Simulation summary

TaNbVW in F-43m, (110) surface, 11.2 Å film by r²SCAN+SOC -> density of states within about 0.2 eV of the Fermi level 1.187 states/eV per atom
MoVS4 in Cm, monoclinic, two-dimensional (2D) nanosheet, 2 layers by SCAN+rVV10 -> density of states within about 0.2 eV of the Fermi level 0.458 states/eV per atom
Hf2RuSi2 in P4/mbm, tetragonal, (100) face, 9.4 Å film by HSE12s -> density of states within about 0.2 eV of the Fermi level 0.467 states/eV per atom
NbCo3 in Pmmn, orthorhombic by DFT-PBEsol -> density of states within about 0.2 eV of the Fermi level 1.262 states/eV per atom, largest spin moment on one atom 0.622 μB
ordered RuGe0.25Si0.75 in P4/mmm, tetragonal, (110) face, 4.1 Å film by DFT-PBEsol -> density of states within about 0.2 eV of the Fermi level 0.866 states/eV per atom
MoPd5 in Cmmm, orthorhombic, (010) face, 17.4 Å film by DFT-PBEsol -> density of states within about 0.2 eV of the Fermi level 0.945 states/eV per atom
Ba2AgSi in R3m, rhombohedral, (11-20) face, 4.6 Å film by DFT (LDA) (remark: doubtful) -> density of states within about 0.2 eV of the Fermi level 0.538 states/eV per atom
Hf2WTiC4 in R3m by r²SCAN+SOC -> density of states within about 0.2 eV of the Fermi level 0.222 states/eV per atom
CrCu8 in I4/mmm, tetragonal, (110) face, 10.8 Å film by DFT-PBEsol -> density of states within about 0.2 eV of the Fermi level 0.436 states/eV per atom, spin polarisation near the Fermi level 1.22 %
CrMnAl2 in P4mm, tetragonal, (110) face, 8.2 Å film by DFT-PBEsol -> density of states within about 0.2 eV of the Fermi level 0.540 states/eV per atom
La2PtPd2 in Immm, orthorhombic, (100) face, 12.4 Å film by rev-vdW-DF2 (remark: doubtful) -> density of states within about 0.2 eV of the Fermi level 0.552 states/eV per atom
MgCu3Zn2, (10-10) thin film, about 11 Å thick, with Ni for the outermost Cu by DFT-HSE06 -> density of states within about 0.2 eV of the Fermi level 0.285 states/eV per atom
ordered Zr0.5Ti0.5MoC2 in C2/m, monoclinic, (010) face, 7.7 Å film by DFT (LDA) -> density of states within about 0.2 eV of the Fermi level 0.557 states/eV per atom
NbW in Cmmm, orthorhombic by r²SCAN+rVV10 -> density of states within about 0.2 eV of the Fermi level 0.645 states/eV per atom, mean Fermi velocity 7.291 10⁵ m/s
Ag7Cu2 in P-1, triclinic, (010) face, 9.6 Å film by DFT-HSE06 (remark: doubtful) -> density of states within about 0.2 eV of the Fermi level 0.276 states/eV per atom
L12 MnPd3 in Pm-3m by MVS -> density of states within about 0.2 eV of the Fermi level 0.822 states/eV per atom, spin polarisation near the Fermi level -26.84 %, largest spin moment on one atom 4.147 μB [observed: MnPd3 (I4/mmm): ordered moment 4 μB (powder, for Mn, neutron diffraction)]
ScTa2Ru in Immm, (010) surface, 4.5 Å film by DFT-HSE06 -> density of states within about 0.2 eV of the Fermi level 0.820 states/eV per atom
ordered In0.25Ga0.75As0.25Sb0.75 in Cm, monoclinic, (010) face, 13.8 Å film by BEEF-vdW (remark: doubtful) -> density of states within about 0.2 eV of the Fermi level 0.399 states/eV per atom
RuPd5GeSi2 in Amm2 by rev-vdW-DF2 -> density of states within about 0.2 eV of the Fermi level 0.463 states/eV per atom
Hf2Zr3Rh3 in Immm, orthorhombic by DFT-r2SCAN -> density of states within about 0.2 eV of the Fermi level 0.835 states/eV per atom
RhNi5Cu6 in P2/m, (001) surface, 12.3 Å film by DFT-PBEsol -> density of states within about 0.2 eV of the Fermi level 1.426 states/eV per atom, spin polarisation near the Fermi level -38.42 %, largest spin moment on one atom 0.434 μB
C14 TiZn2 in P6_3/mmc, hexagonal, (10-10) face, 4.3 Å film by DFT-PBEsol -> density of states within about 0.2 eV of the Fermi level 0.926 states/eV per atom, spin polarisation near the Fermi level -8.09 %, largest spin moment on one atom 0.867 μB
Ag4Zn5, (100) thin film, about 8 Å thick ({110} on the underlying cubic axes), with Mg for the outermost Ag by optPBE-vdW (remark: doubtful) -> density of states within about 0.2 eV of the Fermi level 0.337 states/eV per atom
Hf5Ru4Ni in P4/mmm, tetragonal, (110) face, 9.0 Å film by mTASK -> density of states within about 0.2 eV of the Fermi level 0.597 states/eV per atom